Relaxed structures from a DFT study of Rh on Mo's site in MoSe2 (P63/mmc)

They can include metastable forms and reference structures, such as a clean host or a free molecule. Learned potentials proposed many of the starting structures, and made any amorphous part.

A periodic cell (Mo17RhSe36, charge -1), relaxed in r2SCAN+rVV10 with forces of up to 0.18 eV/Å left:
54
Lattice="9.916 0 0 4.958 8.5875 0 0 0 13.0926" pbc="T T T"
Se 9.891 3.981 1.549
Se 1.764 0.854 1.559
Se 5.025 0.961 1.627
Se 3.31 3.82 1.624
Se 6.614 3.794 1.637
Se 4.94 6.682 1.637
Se 8.293 6.699 1.556
Se 11.605 6.743 1.621
Se 8.463 1.062 1.893
Rh 10.367 2.183 3.089
Mo 3.329 1.859 3.249
Mo 11.537 4.825 3.243
Mo 6.592 1.92 3.343
Mo 4.959 4.765 3.285
Mo 8.195 4.876 3.277
Mo 6.66 7.513 3.277
Mo 9.914 7.634 3.281
Mo 13.224 7.596 3.344
Se 1.614 0.91 4.847
Se 3.271 3.8 4.898
Se 9.869 3.83 4.852
Se 4.948 0.948 4.955
Se 6.615 3.828 4.958
Se 4.969 6.663 4.961
Se 8.293 6.7 4.992
Se 11.553 6.673 4.956
Se 8.107 0.854 5.147
Se 3.306 1.909 8.148
Se 6.618 1.911 8.143
Se 9.92 1.91 8.149
Se 11.572 4.772 8.147
Se 6.613 7.637 8.15
Se 9.921 7.638 8.148
Se 13.226 7.639 8.142
Se 4.96 4.77 8.152
Se 8.266 4.771 8.151
Mo 1.661 0.96 9.811
Mo 4.969 0.963 9.806
Mo 8.271 0.96 9.805
Mo 3.312 3.821 9.808
Mo 6.618 3.82 9.812
Mo 9.926 3.823 9.81
Mo 4.964 6.685 9.81
Mo 8.271 6.687 9.808
Mo 11.581 6.686 9.806
Se 3.311 1.909 11.469
Se 6.617 1.907 11.469
Se 9.919 1.91 11.469
Se 4.959 4.771 11.469
Se 8.266 4.773 11.464
Se 11.574 4.774 11.468
Se 6.612 7.633 11.466
Se 9.924 7.637 11.463
Se 13.224 7.638 11.468

A periodic cell (Mo37RhSe76, charge +1), relaxed in r2SCAN+rVV10:
114
Lattice="-11.5687 -8.5875 0 -13.2214 5.725 0 -6.6107 0 -13.0926" pbc="T T T"
Se -24.791 -4.77 -11.475
Se -21.473 -4.778 -11.477
Se -14.892 -4.776 -11.474
Se -18.179 -4.633 -11.513
Se -26.478 -1.92 -11.485
Se -23.163 -1.916 -11.483
Se -19.845 -1.867 -11.483
Se -16.507 -1.862 -11.485
Se -13.204 -1.91 -11.478
Se -9.913 -1.922 -11.501
Se -24.806 0.945 -11.48
Se -21.508 0.937 -11.48
Se -11.537 0.948 -11.485
Se -18.163 0.95 -11.484
Se -14.85 0.963 -11.481
Se -19.83 3.732 -11.502
Se -16.525 3.805 -11.504
Se -16.639 -7.642 -11.393
Se -8.148 0.948 -11.388
Mo -14.897 -6.696 -9.82
Rh -18.173 -6.384 -9.82
Mo -26.465 -3.821 -9.82
Mo -23.136 -3.819 -9.82
Mo -19.824 -3.768 -9.821
Mo -16.541 -3.763 -9.82
Mo -13.231 -3.821 -9.82
Mo -8.23 -1.087 -9.82
Mo -24.821 -0.965 -9.82
Mo -21.517 -0.961 -9.82
Mo -11.543 -0.956 -9.82
Mo -18.171 -0.938 -9.82
Mo -14.85 -0.943 -9.82
Mo -23.158 1.904 -9.82
Mo -19.835 1.864 -9.82
Mo -16.51 1.912 -9.82
Mo -13.196 1.907 -9.82
Mo -9.898 1.895 -9.82
Mo -18.207 4.636 -9.82
Se -8.148 0.948 -8.252
Se -16.639 -7.643 -8.246
Se -21.473 -4.777 -8.164
Se -14.892 -4.777 -8.166
Se -11.584 -4.78 -8.16
Se -26.478 -1.92 -8.155
Se -23.163 -1.916 -8.157
Se -19.845 -1.868 -8.159
Se -16.507 -1.862 -8.155
Se -13.204 -1.91 -8.162
Se -21.507 0.937 -8.16
Se -11.536 0.948 -8.155
Se -18.163 0.95 -8.156
Se -14.849 0.963 -8.16
Se -13.222 3.818 -8.165
Se -18.18 -4.633 -8.128
Se -9.913 -1.923 -8.138
Se -19.829 3.732 -8.137
Se -16.525 3.805 -8.136
Se -18.177 -6.679 -4.928
Se -14.876 -6.682 -4.933
Se -11.568 -6.68 -4.936
Se -23.136 -3.82 -4.933
Se -19.829 -3.817 -4.93
Se -16.525 -3.817 -4.928
Se -13.222 -3.819 -4.933
Se -9.913 -3.818 -4.933
Se -21.483 -0.956 -4.933
Se -18.178 -0.956 -4.929
Se -14.874 -0.956 -4.932
Se -11.568 -0.955 -4.934
Se -8.26 -0.952 -4.934
Se -4.957 -0.953 -4.932
Se -19.831 1.904 -4.932
Se -16.526 1.906 -4.932
Se -13.22 1.907 -4.933
Se -9.911 1.906 -4.935
Se -14.872 4.768 -4.933
Mo -13.219 -7.634 -3.277
Mo -21.482 -4.772 -3.274
Mo -18.176 -4.771 -3.269
Mo -14.871 -4.774 -3.272
Mo -11.566 -4.771 -3.276
Mo -8.261 -4.773 -3.273
Mo -23.136 -1.909 -3.276
Mo -19.831 -1.909 -3.271
Mo -16.524 -1.908 -3.27
Mo -13.219 -1.908 -3.275
Mo -9.913 -1.907 -3.277
Mo -6.608 -1.91 -3.275
Mo -18.177 0.953 -3.272
Mo -14.872 0.953 -3.274
Mo -11.565 0.954 -3.275
Mo -8.259 0.955 -3.272
Mo -4.955 0.954 -3.27
Mo -16.524 3.816 -3.273
Mo -13.219 3.816 -3.273
Se -14.869 -6.683 -1.612
Se -11.568 -6.68 -1.619
Se -23.136 -3.817 -1.615
Se -19.832 -3.818 -1.613
Se -16.523 -3.819 -1.612
Se -13.219 -3.817 -1.616
Se -9.915 -3.815 -1.617
Se -6.61 -3.818 -1.614
Se -21.487 -0.958 -1.613
Se -18.179 -0.955 -1.612
Se -14.871 -0.955 -1.613
Se -11.566 -0.955 -1.617
Se -8.261 -0.956 -1.616
Se -4.957 -0.957 -1.615
Se -16.525 1.907 -1.615
Se -13.219 1.905 -1.616
Se -9.915 1.907 -1.615
Se -6.608 1.907 -1.611
Se -14.872 4.772 -1.615

A periodic cell (Mo17RhSe36, charge -2, atomic moments summing to 0.9 μB), relaxed in r2SCAN+rVV10 with forces of up to 0.20 eV/Å left:
54
Lattice="9.916 0 0 4.958 8.5875 0 0 0 13.0926" pbc="T T T"
Se 11.546 6.701 1.523
Se 1.729 0.9 1.586
Se 4.978 0.934 1.587
Se 3.272 3.817 1.629
Se 6.574 3.849 1.599
Se 4.955 6.703 1.63
Se 8.297 6.67 1.578
Se 8.303 1.001 1.719
Se 9.903 3.771 1.708
Rh 10.093 1.828 3.245
Mo 3.353 1.881 3.271
Mo 6.511 1.973 3.277
Mo 4.938 4.782 3.271
Mo 8.174 4.832 3.277
Mo 11.579 4.902 3.273
Mo 6.683 7.583 3.267
Mo 9.942 7.603 3.273
Mo 13.133 7.552 3.271
Se 8.303 1.003 4.83
Se 1.723 0.911 4.943
Se 3.272 3.817 4.913
Se 9.905 3.788 4.853
Se 6.571 3.852 4.946
Se 4.955 6.702 4.915
Se 4.969 0.931 4.962
Se 8.292 6.681 4.967
Se 11.551 6.704 5.02
Se 4.955 4.774 8.149
Se 8.26 4.77 8.149
Se 11.561 4.769 8.148
Se 3.301 1.913 8.152
Se 6.608 1.908 8.151
Se 9.914 1.911 8.152
Se 6.607 7.629 8.156
Se 9.915 7.636 8.156
Se 13.219 7.641 8.152
Mo 1.656 0.956 9.813
Mo 4.957 0.966 9.815
Mo 8.261 0.965 9.815
Mo 3.301 3.824 9.814
Mo 6.61 3.818 9.814
Mo 9.912 3.824 9.815
Mo 4.957 6.683 9.815
Mo 8.264 6.678 9.814
Mo 11.572 6.676 9.814
Se 3.3 1.914 11.475
Se 6.608 1.91 11.48
Se 9.916 1.909 11.476
Se 4.953 4.772 11.478
Se 8.258 4.77 11.479
Se 11.561 4.769 11.48
Se 6.608 7.631 11.473
Se 9.917 7.635 11.472
Se 13.218 7.64 11.476

A periodic cell (Mo37RhSe76, atomic moments summing to 0.9 μB), relaxed in r2SCAN+rVV10 with forces of up to 0.17 eV/Å left:
114
Lattice="-11.5687 -8.5875 0 -13.2214 5.725 0 -6.6107 0 -13.0926" pbc="T T T"
Se -16.415 -7.694 -11.508
Se -24.775 -4.778 -11.487
Se -14.872 -4.768 -11.479
Se -21.514 -4.729 -11.503
Se -26.396 -1.912 -11.491
Se -23.124 -1.882 -11.487
Se -19.825 -1.873 -11.512
Se -16.521 -1.902 -11.496
Se -13.203 -1.899 -11.479
Se -9.902 -1.88 -11.506
Se -14.851 0.946 -11.488
Se -24.776 0.977 -11.488
Se -21.477 0.978 -11.489
Se -18.165 0.958 -11.482
Se -11.539 0.963 -11.508
Se -19.805 3.826 -11.485
Se -16.474 3.791 -11.5
Se -19.704 -7.535 -11.376
Se -18.211 -4.787 -11.422
Rh -17.887 -6.677 -9.827
Mo -14.821 -6.701 -9.828
Mo -26.415 -3.824 -9.827
Mo -23.142 -3.795 -9.828
Mo -16.529 -3.785 -9.827
Mo -13.209 -3.811 -9.827
Mo -19.931 -3.739 -9.828
Mo -18.171 -0.953 -9.827
Mo -14.868 -0.957 -9.827
Mo -8.261 -0.98 -9.828
Mo -24.768 -0.931 -9.828
Mo -21.463 -0.924 -9.828
Mo -11.54 -0.932 -9.827
Mo -23.126 1.94 -9.828
Mo -19.821 1.919 -9.828
Mo -16.499 1.902 -9.827
Mo -13.195 1.893 -9.827
Mo -9.968 1.993 -9.828
Mo -18.111 4.716 -9.828
Se -8.136 1.054 -8.281
Se -18.212 -4.787 -8.232
Se -14.872 -4.769 -8.175
Se -21.514 -4.729 -8.153
Se -11.554 -4.748 -8.167
Se -26.396 -1.912 -8.164
Se -23.123 -1.882 -8.169
Se -16.521 -1.902 -8.158
Se -13.202 -1.899 -8.175
Se -14.85 0.946 -8.166
Se -21.477 0.978 -8.167
Se -18.165 0.958 -8.173
Se -19.805 3.826 -8.17
Se -16.473 3.792 -8.155
Se -13.206 3.81 -8.169
Se -16.416 -7.694 -8.147
Se -19.825 -1.873 -8.143
Se -9.902 -1.88 -8.149
Se -11.539 0.964 -8.147
Se -18.176 -6.68 -4.934
Se -14.873 -6.679 -4.935
Se -11.568 -6.678 -4.937
Se -23.139 -3.815 -4.937
Se -19.829 -3.817 -4.939
Se -16.527 -3.817 -4.938
Se -13.223 -3.817 -4.936
Se -9.916 -3.816 -4.935
Se -21.485 -0.952 -4.936
Se -18.178 -0.952 -4.937
Se -14.874 -0.954 -4.937
Se -11.568 -0.955 -4.937
Se -8.262 -0.951 -4.937
Se -4.957 -0.954 -4.932
Se -19.833 1.91 -4.934
Se -16.527 1.91 -4.934
Se -13.222 1.91 -4.937
Se -9.911 1.907 -4.94
Se -14.874 4.771 -4.934
Mo -13.219 -7.632 -3.277
Mo -21.483 -4.77 -3.281
Mo -18.178 -4.771 -3.277
Mo -14.874 -4.77 -3.276
Mo -11.568 -4.77 -3.277
Mo -8.264 -4.77 -3.275
Mo -23.136 -1.907 -3.277
Mo -19.831 -1.907 -3.279
Mo -16.526 -1.908 -3.278
Mo -13.221 -1.908 -3.277
Mo -9.915 -1.907 -3.277
Mo -6.611 -1.907 -3.275
Mo -18.179 0.956 -3.275
Mo -14.873 0.955 -3.277
Mo -11.567 0.955 -3.28
Mo -8.261 0.955 -3.276
Mo -4.956 0.955 -3.273
Mo -16.525 3.818 -3.273
Mo -13.221 3.818 -3.276
Se -14.87 -6.678 -1.614
Se -11.566 -6.678 -1.618
Se -23.135 -3.817 -1.619
Se -19.832 -3.816 -1.62
Se -16.528 -3.815 -1.618
Se -13.22 -3.816 -1.617
Se -9.919 -3.815 -1.615
Se -6.612 -3.816 -1.616
Se -21.483 -0.955 -1.616
Se -18.179 -0.954 -1.618
Se -14.875 -0.953 -1.618
Se -11.567 -0.952 -1.619
Se -8.263 -0.953 -1.617
Se -4.958 -0.954 -1.615
Se -16.526 1.908 -1.616
Se -13.22 1.908 -1.618
Se -9.916 1.91 -1.62
Se -6.609 1.91 -1.615
Se -14.872 4.776 -1.613

A periodic cell (Mo37RhSe76, atomic moments summing to 0.8 μB), relaxed in r2SCAN+rVV10 with forces of up to 0.12 eV/Å left:
114
Lattice="-11.5687 -8.5875 0 -13.2214 5.725 0 -6.6107 0 -13.0926" pbc="T T T"
Se -16.542 -7.712 -11.518
Se -24.787 -4.785 -11.489
Se -21.469 -4.785 -11.471
Se -14.909 -4.801 -11.479
Se -18.193 -4.659 -11.495
Se -26.466 -1.93 -11.496
Se -23.16 -1.929 -11.487
Se -19.849 -1.877 -11.483
Se -16.519 -1.881 -11.486
Se -13.214 -1.929 -11.49
Se -9.923 -1.934 -11.512
Se -24.812 0.931 -11.49
Se -21.513 0.932 -11.485
Se -18.172 0.943 -11.493
Se -14.854 0.945 -11.495
Se -11.538 0.938 -11.494
Se -19.84 3.736 -11.518
Se -16.518 3.789 -11.523
Se -8.142 0.931 -11.407
Mo -18.198 4.647 -9.858
Mo -14.899 -6.72 -9.834
Rh -18.309 -6.334 -9.754
Mo -26.459 -3.834 -9.836
Mo -23.142 -3.83 -9.824
Mo -19.825 -3.764 -9.806
Mo -16.553 -3.781 -9.824
Mo -13.241 -3.837 -9.828
Mo -8.242 -1.086 -9.834
Mo -24.816 -0.973 -9.828
Mo -21.516 -0.961 -9.825
Mo -14.854 -0.957 -9.831
Mo -11.555 -0.968 -9.831
Mo -18.179 -0.94 -9.825
Mo -23.167 1.901 -9.828
Mo -19.838 1.872 -9.832
Mo -16.505 1.899 -9.833
Mo -13.203 1.894 -9.832
Mo -9.892 1.875 -9.826
Se -16.661 -7.64 -8.3
Se -21.483 -4.789 -8.167
Se -14.904 -4.802 -8.175
Se -11.591 -4.792 -8.167
Se -26.474 -1.934 -8.169
Se -23.162 -1.928 -8.163
Se -19.851 -1.859 -8.157
Se -16.512 -1.874 -8.167
Se -13.214 -1.926 -8.171
Se -21.511 0.939 -8.171
Se -14.856 0.949 -8.171
Se -11.549 0.937 -8.167
Se -8.186 0.93 -8.227
Se -18.167 0.951 -8.169
Se -19.827 3.749 -8.16
Se -16.532 3.798 -8.161
Se -13.228 3.8 -8.172
Se -18.187 -4.596 -8.08
Se -9.921 -1.93 -8.148
Se -18.177 -6.676 -4.933
Se -14.875 -6.68 -4.937
Se -11.568 -6.679 -4.935
Se -23.137 -3.816 -4.934
Se -19.833 -3.813 -4.928
Se -16.524 -3.814 -4.929
Se -13.222 -3.817 -4.934
Se -9.915 -3.816 -4.934
Se -21.484 -0.953 -4.931
Se -18.179 -0.953 -4.929
Se -14.874 -0.953 -4.934
Se -11.567 -0.953 -4.936
Se -8.261 -0.951 -4.935
Se -4.957 -0.951 -4.935
Se -19.832 1.908 -4.932
Se -16.527 1.91 -4.934
Se -13.22 1.909 -4.935
Se -9.913 1.91 -4.936
Se -14.874 4.772 -4.935
Mo -13.222 -7.633 -3.276
Mo -21.486 -4.77 -3.272
Mo -18.179 -4.769 -3.271
Mo -14.873 -4.773 -3.272
Mo -11.568 -4.771 -3.275
Mo -8.264 -4.772 -3.272
Mo -23.137 -1.908 -3.273
Mo -19.833 -1.906 -3.269
Mo -16.526 -1.907 -3.27
Mo -13.221 -1.908 -3.276
Mo -9.915 -1.907 -3.276
Mo -6.61 -1.908 -3.275
Mo -18.179 0.955 -3.272
Mo -14.874 0.954 -3.275
Mo -11.567 0.954 -3.276
Mo -8.261 0.956 -3.274
Mo -4.957 0.956 -3.272
Mo -16.527 3.818 -3.274
Mo -13.222 3.817 -3.275
Se -14.87 -6.68 -1.61
Se -11.569 -6.677 -1.614
Se -23.14 -3.815 -1.612
Se -19.832 -3.815 -1.611
Se -16.524 -3.816 -1.611
Se -13.22 -3.814 -1.614
Se -9.916 -3.814 -1.614
Se -6.611 -3.816 -1.612
Se -21.487 -0.954 -1.609
Se -18.178 -0.952 -1.61
Se -14.872 -0.952 -1.613
Se -11.567 -0.953 -1.616
Se -8.262 -0.953 -1.615
Se -4.957 -0.953 -1.613
Se -16.525 1.91 -1.614
Se -13.22 1.908 -1.616
Se -9.915 1.909 -1.614
Se -6.608 1.91 -1.613
Se -14.874 4.774 -1.613

A periodic cell (Mo17RhSe36, charge +2, net moment 1 μB), relaxed in HSE06:
54
Lattice="9.916 0 0 4.958 8.5875 0 0 0 13.0926" pbc="T T T"
Se 4.968 0.975 1.63
Se 3.305 3.812 1.636
Se 6.645 3.816 1.632
Se 9.926 3.921 1.618
Se 4.968 6.638 1.617
Se 8.286 6.71 1.598
Se 11.57 6.713 1.614
Se 1.583 0.959 1.705
Se 8.358 0.966 1.697
Mo 3.31 1.905 3.275
Mo 6.627 1.909 3.274
Rh 9.926 2.118 3.273
Mo 4.973 4.749 3.273
Mo 8.289 4.827 3.273
Mo 11.563 4.813 3.272
Mo 6.622 7.548 3.273
Mo 13.239 7.563 3.271
Mo 9.921 7.662 3.273
Se 1.583 0.958 4.844
Se 8.359 0.964 4.848
Se 4.969 0.974 4.917
Se 3.305 3.813 4.911
Se 6.646 3.816 4.915
Se 9.927 3.92 4.926
Se 4.968 6.636 4.927
Se 8.286 6.709 4.948
Se 11.572 6.713 4.931
Se 3.317 1.916 8.183
Se 6.625 1.916 8.183
Se 9.93 1.92 8.186
Se 4.972 4.779 8.187
Se 8.277 4.783 8.184
Se 11.583 4.783 8.184
Se 6.624 7.646 8.184
Se 9.93 7.646 8.186
Se 13.236 7.645 8.184
Mo 1.669 0.97 9.819
Mo 4.976 0.97 9.819
Mo 8.282 0.969 9.819
Mo 3.322 3.829 9.818
Mo 6.63 3.828 9.818
Mo 9.934 3.833 9.818
Mo 4.976 6.694 9.819
Mo 8.28 6.695 9.819
Mo 11.587 6.695 9.819
Se 3.317 1.918 11.455
Se 6.626 1.917 11.455
Se 9.929 1.921 11.452
Se 4.972 4.779 11.45
Se 8.277 4.783 11.452
Se 11.582 4.783 11.452
Se 6.624 7.646 11.454
Se 9.931 7.646 11.452
Se 13.235 7.645 11.453

A periodic cell (Mo17RhSe36, charge +1), relaxed in HSE06:
54
Lattice="9.916 0 0 4.958 8.5875 0 0 0 13.0926" pbc="T T T"
Se 4.966 0.975 1.629
Se 3.29 3.794 1.645
Se 6.659 3.799 1.645
Se 9.929 3.961 1.603
Se 4.967 6.587 1.606
Se 8.276 6.72 1.604
Se 11.574 6.725 1.614
Se 1.542 0.948 1.732
Se 8.404 0.954 1.73
Mo 3.303 1.885 3.273
Mo 6.63 1.889 3.273
Rh 9.933 2.201 3.272
Mo 4.969 4.722 3.273
Mo 8.306 4.843 3.273
Mo 11.551 4.826 3.273
Mo 6.574 7.495 3.272
Mo 13.275 7.512 3.271
Mo 9.918 7.672 3.273
Se 1.544 0.946 4.816
Se 8.404 0.951 4.815
Se 4.967 0.974 4.917
Se 3.291 3.794 4.902
Se 6.66 3.798 4.9
Se 9.929 3.963 4.943
Se 4.966 6.587 4.937
Se 8.276 6.72 4.941
Se 11.577 6.726 4.93
Se 3.316 1.908 8.182
Se 6.625 1.907 8.182
Se 9.929 1.913 8.185
Se 4.971 4.768 8.185
Se 8.275 4.775 8.186
Se 11.583 4.775 8.185
Se 6.622 7.638 8.184
Se 9.929 7.639 8.186
Se 13.237 7.636 8.184
Mo 1.668 0.962 9.819
Mo 4.975 0.962 9.818
Mo 8.282 0.961 9.819
Mo 3.322 3.819 9.819
Mo 6.628 3.818 9.819
Mo 9.933 3.824 9.818
Mo 4.976 6.683 9.819
Mo 8.279 6.688 9.819
Mo 11.587 6.687 9.819
Se 3.317 1.909 11.456
Se 6.625 1.908 11.456
Se 9.929 1.913 11.453
Se 4.971 4.768 11.452
Se 8.275 4.774 11.451
Se 11.583 4.775 11.452
Se 6.622 7.637 11.454
Se 9.93 7.638 11.452
Se 13.237 7.636 11.454

A periodic cell (Mo17RhSe36, net moment 1 μB), relaxed in HSE06 with forces of up to 0.15 eV/Å left:
54
Lattice="9.916 0 0 4.958 8.5875 0 0 0 13.0926" pbc="T T T"
Se 4.969 0.95 1.592
Se 3.294 3.791 1.65
Se 9.926 3.956 1.594
Se 4.97 6.602 1.614
Se 8.278 6.713 1.612
Se 11.575 6.715 1.62
Se 1.555 0.967 1.74
Se 8.391 0.978 1.744
Se 6.653 3.801 1.652
Mo 3.355 1.866 3.273
Mo 6.57 1.876 3.273
Rh 9.943 2.191 3.273
Mo 4.967 4.728 3.272
Mo 8.292 4.836 3.273
Mo 11.561 4.815 3.273
Mo 6.589 7.513 3.272
Mo 13.266 7.522 3.272
Mo 9.919 7.671 3.273
Se 1.556 0.966 4.807
Se 8.391 0.976 4.802
Se 3.294 3.791 4.895
Se 6.653 3.802 4.893
Se 4.969 6.602 4.929
Se 8.278 6.713 4.933
Se 11.577 6.715 4.925
Se 4.968 0.949 4.954
Se 9.925 3.957 4.951
Se 3.316 1.909 8.182
Se 6.626 1.909 8.182
Se 9.928 1.913 8.183
Se 4.971 4.769 8.183
Se 8.274 4.775 8.185
Se 11.583 4.775 8.184
Se 6.622 7.638 8.183
Se 9.929 7.638 8.185
Se 13.236 7.637 8.182
Mo 1.667 0.962 9.819
Mo 4.974 0.961 9.819
Mo 8.282 0.961 9.819
Mo 3.322 3.82 9.819
Mo 6.627 3.82 9.819
Mo 9.933 3.824 9.819
Mo 4.975 6.683 9.819
Mo 8.279 6.688 9.819
Mo 11.587 6.687 9.818
Se 3.316 1.909 11.456
Se 6.626 1.909 11.456
Se 9.929 1.913 11.455
Se 4.971 4.769 11.454
Se 8.274 4.774 11.453
Se 11.584 4.774 11.453
Se 6.622 7.637 11.455
Se 9.93 7.637 11.453
Se 13.237 7.636 11.455

A periodic cell (Mo17RhSe36, charge -1), relaxed in HSE06:
54
Lattice="9.916 0 0 4.958 8.5875 0 0 0 13.0926" pbc="T T T"
Se 1.881 0.779 1.461
Se 5.001 0.922 1.624
Se 8.216 0.982 1.611
Se 8.342 6.571 1.639
Se 4.948 6.667 1.645
Se 3.205 3.802 1.682
Se 6.559 3.86 1.666
Se 11.569 6.632 1.661
Se 9.843 3.64 1.891
Rh 10.132 1.391 3.042
Mo 3.292 1.819 3.249
Mo 6.719 7.594 3.219
Mo 6.537 1.984 3.274
Mo 4.894 4.76 3.289
Mo 9.943 7.599 3.29
Mo 13.196 7.669 3.254
Mo 8.151 4.788 3.383
Mo 11.491 4.783 3.361
Se 8.382 1.134 4.761
Se 1.704 0.878 4.856
Se 4.97 0.931 4.914
Se 3.236 3.768 4.915
Se 4.966 6.723 4.864
Se 11.607 6.726 4.936
Se 6.507 3.832 4.967
Se 8.272 6.708 4.954
Se 9.843 4.027 5.124
Se 3.301 1.903 8.179
Se 6.607 1.904 8.178
Se 9.914 1.902 8.178
Se 4.947 4.771 8.176
Se 8.254 4.765 8.174
Se 11.563 4.768 8.171
Se 6.604 7.628 8.18
Se 9.915 7.629 8.177
Se 13.217 7.633 8.176
Mo 1.653 0.952 9.818
Mo 4.959 0.952 9.815
Mo 8.264 0.955 9.816
Mo 3.3 3.817 9.814
Mo 6.606 3.817 9.815
Mo 9.915 3.817 9.809
Mo 4.954 6.678 9.815
Mo 8.263 6.673 9.812
Mo 11.569 6.675 9.813
Se 3.305 1.906 11.45
Se 8.261 4.762 11.45
Se 6.608 7.62 11.448
Se 9.912 7.624 11.449
Se 6.606 1.906 11.451
Se 9.913 1.906 11.453
Se 4.948 4.767 11.452
Se 11.559 4.764 11.452
Se 13.215 7.629 11.453

A periodic cell (Mo17RhSe36, charge -2, net moment 1 μB), relaxed in HSE06:
54
Lattice="9.916 0 0 4.958 8.5875 0 0 0 13.0926" pbc="T T T"
Se 1.863 0.8 1.483
Se 4.984 0.905 1.603
Se 8.164 0.946 1.582
Se 8.34 6.574 1.639
Se 11.552 6.628 1.633
Se 4.953 6.67 1.645
Se 3.233 3.802 1.686
Se 6.59 3.857 1.672
Se 9.882 3.594 1.927
Rh 10.039 1.305 3.033
Mo 3.341 1.838 3.248
Mo 6.713 7.594 3.222
Mo 13.166 7.645 3.245
Mo 6.507 1.949 3.263
Mo 4.918 4.77 3.287
Mo 9.942 7.599 3.29
Mo 8.193 4.796 3.383
Mo 11.529 4.834 3.367
Se 1.7 0.915 4.838
Se 8.336 1.096 4.762
Se 4.966 0.921 4.93
Se 3.272 3.764 4.908
Se 6.535 3.824 4.949
Se 4.964 6.726 4.861
Se 8.272 6.714 4.955
Se 11.6 6.737 4.963
Se 9.873 3.985 5.118
Se 3.305 1.9 8.174
Se 6.611 1.901 8.174
Se 9.918 1.899 8.172
Se 4.953 4.768 8.171
Se 8.261 4.761 8.165
Se 11.566 4.762 8.164
Se 6.608 7.625 8.176
Se 9.918 7.625 8.172
Se 13.223 7.63 8.173
Mo 1.657 0.949 9.815
Mo 4.963 0.949 9.812
Mo 8.268 0.952 9.814
Mo 3.305 3.815 9.811
Mo 6.611 3.814 9.812
Mo 9.919 3.813 9.805
Mo 4.959 6.675 9.813
Mo 8.267 6.668 9.808
Mo 11.573 6.67 9.809
Se 3.309 1.904 11.448
Se 8.266 4.758 11.449
Se 6.613 7.618 11.448
Se 9.916 7.619 11.446
Se 6.61 1.903 11.45
Se 9.917 1.903 11.453
Se 4.953 4.764 11.451
Se 11.563 4.76 11.451
Se 13.218 7.625 11.451

A periodic cell (Mo17RhSe36, charge -3), relaxed in HSE06:
54
Lattice="9.916 0 0 4.958 8.5875 0 0 0 13.0926" pbc="T T T"
Se 1.84 0.882 1.522
Se 8.098 0.922 1.541
Se 4.968 0.914 1.567
Se 8.326 6.601 1.63
Se 11.526 6.612 1.62
Se 4.965 6.707 1.636
Se 3.275 3.85 1.668
Se 6.611 3.874 1.655
Se 9.905 3.58 1.939
Rh 9.931 1.243 3.031
Mo 3.419 1.921 3.242
Mo 6.481 1.961 3.243
Mo 6.721 7.635 3.22
Mo 13.124 7.636 3.228
Mo 4.945 4.804 3.275
Mo 9.93 7.613 3.28
Mo 8.209 4.812 3.367
Mo 11.577 4.83 3.358
Se 1.682 1.009 4.791
Se 8.264 1.062 4.766
Se 4.965 6.762 4.85
Se 4.967 0.932 4.943
Se 3.317 3.819 4.912
Se 6.559 3.84 4.931
Se 8.264 6.734 4.944
Se 11.585 6.732 4.954
Se 9.893 3.972 5.089
Se 8.264 4.78 8.146
Se 11.567 4.781 8.143
Se 3.305 1.921 8.158
Se 6.612 1.921 8.159
Se 9.916 1.919 8.153
Se 4.957 4.791 8.152
Se 6.609 7.647 8.16
Se 9.918 7.645 8.155
Se 13.223 7.649 8.156
Mo 1.657 0.971 9.801
Mo 4.964 0.97 9.799
Mo 8.268 0.971 9.802
Mo 3.306 3.837 9.797
Mo 6.614 3.834 9.798
Mo 9.921 3.834 9.791
Mo 4.961 6.696 9.8
Mo 8.267 6.687 9.795
Mo 11.574 6.687 9.794
Se 3.309 1.926 11.437
Se 6.612 1.924 11.44
Se 9.917 1.922 11.442
Se 4.957 4.786 11.44
Se 8.266 4.778 11.439
Se 11.563 4.78 11.44
Se 6.615 7.643 11.438
Se 9.918 7.638 11.434
Se 13.218 7.645 11.441

A periodic cell (Mo17RhSe36, charge +3), relaxed in HSE06:
54
Lattice="9.916 0 0 4.958 8.5875 0 0 0 13.0926" pbc="T T T"
Se 4.956 0.955 1.638
Se 3.299 3.801 1.641
Se 6.619 3.808 1.637
Se 9.907 3.866 1.649
Se 4.961 6.654 1.626
Se 8.278 6.689 1.602
Se 11.557 6.688 1.623
Se 1.607 0.942 1.696
Se 8.318 0.96 1.691
Mo 3.303 1.893 3.285
Mo 6.603 1.899 3.285
Rh 9.922 2.018 3.284
Mo 4.955 4.755 3.277
Mo 8.252 4.816 3.28
Mo 11.561 4.793 3.279
Mo 6.626 7.552 3.277
Mo 9.909 7.638 3.28
Mo 13.215 7.576 3.272
Se 1.607 0.938 4.874
Se 4.957 0.955 4.927
Se 8.316 0.953 4.87
Se 3.298 3.811 4.918
Se 6.619 3.813 4.922
Se 9.908 3.87 4.907
Se 4.955 6.649 4.926
Se 11.562 6.693 4.932
Se 8.273 6.693 4.957
Se 3.305 1.9 8.184
Se 6.611 1.9 8.183
Se 9.917 1.905 8.186
Se 4.958 4.769 8.187
Se 8.267 4.769 8.183
Se 11.567 4.768 8.182
Se 6.612 7.633 8.183
Se 9.914 7.632 8.186
Se 13.222 7.632 8.182
Mo 1.658 0.956 9.816
Mo 4.963 0.955 9.818
Mo 8.268 0.957 9.815
Mo 3.309 3.818 9.812
Mo 6.619 3.817 9.81
Mo 9.921 3.819 9.812
Mo 4.963 6.686 9.815
Mo 8.267 6.684 9.815
Mo 11.574 6.683 9.812
Se 3.302 1.906 11.448
Se 6.612 1.907 11.447
Se 9.915 1.908 11.444
Se 4.959 4.768 11.439
Se 8.263 4.77 11.444
Se 11.568 4.772 11.444
Se 6.61 7.635 11.447
Se 9.917 7.63 11.444
Se 13.217 7.635 11.444
